Computed values

RuFe2Pd (P4/mmm) by MACE-MPA-0 (machine-learned potential) (remark: not the ground state) => formation energy 0.1 eV per atom
4H-SiC, initial space group P63mc by DFT-PBE (remark: doubtful: it includes the strain energy of another functional's geometry) => formation energy -0.3 eV per atom [measured: formation enthalpy = -66.6 kJ/mol (4H)]
HfSnO4 (P4/mmm) by DFT-PBE => formation energy -2.3 eV per atom
TaNbCo4 (R-3m) by DFT (LDA) (remark: doubtful: it includes the strain energy of another functional's geometry) => formation energy -0.3 eV per atom
MoReSe4, sheet by SevenNet-0 (machine-learned potential) => formation energy -0.5 eV per atom
CdTe (P63/mmc) by DFT-PBEsol => formation energy -0.2 eV per atom [measured: CdTe (F-43m): formation enthalpy = -101 kJ/mol, or -0.523 eV per atom (at 298 K, by metal solution calorimetry)]
Sr2ZrTiO6 (I4/m) by DFT-PBE => formation energy -3.2 eV per atom
In3AlP3Sb (Amm2) by DFT-PBE => formation energy -0.2 eV per atom
PdAu2Ag2Sb (P-4m2) by PET-MAD-S 1.6 (machine-learned potential) => formation energy 0.2 eV per atom
La3Ge2N3O4 (I-4m2) by DFT-PBEsol => formation energy -1.9 eV per atom
Ta2WN3 (P3) by PW91 (remark: doubtful: it includes the strain energy of another functional's geometry) => formation energy -0.8 eV per atom
InGaAlN3 (Cm) by DFT (LDA) => formation energy -0.9 eV per atom
NbMo (Cmmm) by PET-OMat-S (machine-learned potential) => formation energy -0.1 eV per atom
LaGa3 (Pm-3m) by DFT-PBEsol => formation energy -0.5 eV per atom
Ge2BiGaTe5 (P3m1) by DFT (LDA) (remark: doubtful: it includes the strain energy of another functional's geometry) => formation energy -0.1 eV per atom
GaAlN2 (P3m1), P3m1 ordered phase, 25% dissimilar pairs by PBEsol+D3 (remark: doubtful: it includes the strain energy of another functional's geometry) => formation energy -1.0 eV per atom
Ba2CdHgS4 (Pmn21) by MACE-MPA-0 (machine-learned potential) => formation energy -1.2 eV per atom
K2Ca2AsBi (P4mm) by DFT (LDA) => formation energy -0.8 eV per atom
Zn2SSe (P3m1) by DFT (r2SCAN) => formation energy -0.9 eV per atom
LiGaSe2 (Ibam) by DFT-PBE => formation energy -0.8 eV per atom
HfTiVN3 (P-3m1), P-3m1 ordered phase, 33% dissimilar pairs by PET-MAD-S 1.6 (machine-learned potential) => formation energy -1.7 eV per atom
Nb2C (Fd-3m) by PET-OMat-S (machine-learned potential) => formation energy -0.4 eV per atom [measured: Nb2C (β, hexagonal): formation enthalpy = -195.1 kJ/mol (298 K)]
GaNbGe2 (P63mc) by DFT (r2SCAN) => formation energy 0.2 eV per atom
Pb2HfSnO6 (R3m) by SevenNet-l3i5 (machine-learned potential) => formation energy -2.0 eV per atom